- MnI₂·2H₂O in Imm2: r2SCAN+rVV10 atomic volume 17.4 Å3/atom
- RuCuZn₂ in Fm3̄m: r2SCAN atomic volume 12.9 Å3/atom
- Y₂Cu₂O₅ in Pnn2: r2SCAN atomic volume 13.2 Å3/atom [lab value: Y2Cu2O5 (Pna21): volume = 13.14 Å³/atom (diffraction)]
- Tl₃Bi₂Mn₂F₁₃ in P1: r2SCAN atomic volume 17.8 Å3/atom
- Rb₂HgPdF₆ in P2₁/c: r2SCAN atomic volume 17.2 Å3/atom
- ThNi2Al3 in P6/mmm: r2SCAN atomic volume 16.4 Å3/atom
- GeHF₃ in R3m: rev-vdW-DF2 atomic volume 15.2 Å3/atom
- KVO3 in C2/c: r2SCAN+U atomic volume 17.0 Å3/atom [lab value: KVO3 (Pbcm): volume = 15.87 Å³/atom (diffraction)]
- LaHfSbO6 in P-31c: PBE atomic volume 14.8 Å3/atom
- chromium(II,III) oxide in I4₁/amd: r2SCAN atomic volume 10.3 Å3/atom
- Ba₂AlRuO₆ in P3̄m1: r2SCAN atomic volume 13.1 Å3/atom
- TlCu₆S₄ in I4/mmm: r2SCAN atomic volume 16.7 Å3/atom
- La₂Fe₁₃Si₄ in R3m: PBE atomic volume 13.6 Å3/atom
- KRuWO₆ in Pmmm: r2SCAN atomic volume 12.5 Å3/atom
- Ta₄VC₅ in C2/m: r2SCAN+rVV10 atomic volume 10.8 Å3/atom
- CsTlSiO₄ in Cc: PBE atomic volume 19.3 Å3/atom
- PrFe4P12 in Im-3: PBE atomic volume 14.1 Å3/atom [lab value: volume = 14.03 Å³/atom (diffraction)]
- Hf₄Ti₂SbAs₂ in I4̄m2: r2SCAN atomic volume 18.8 Å3/atom
- RaSnCl₆ in R3̄: r2SCAN+rVV10 atomic volume 26.4 Å3/atom
- BaAg₂GeS₄ in I222: r2SCAN atomic volume 23.9 Å3/atom [lab value: BaAg2GeS4 (I-42m): volume = 23.36 Å³/atom (diffraction)]
- HoNi₂Si₂ in I4/mmm: r2SCAN atomic volume 14.6 Å3/atom [lab value: volume = 14.77 Å³/atom (diffraction)]
- TiNb₂S₆ in Cm: optB86b-vdW atomic volume 19.3 Å3/atom
- Ba3SiO2 in Pm: r2SCAN atomic volume 25.7 Å3/atom
- tin ditelluride in P3̄m1: r2SCAN+rVV10 atomic volume 30.8 Å3/atom